Computed values

We ran AM05 on cubic zinc monosulfide and found that its lattice parameter along the a axis is 5.372 Å. Experimentally, it has a = 5.41 Å (quoted from Landolt-Börnstein).
When Ag₂In₂GeSe₆ [#9] is calculated with B3LYP, the theoretical energy band gap is 1.75 eV. Experiment gives Ag2In2GeSe6 (Cc) a band gap of 1.62 eV (100 K, optical absorption edge).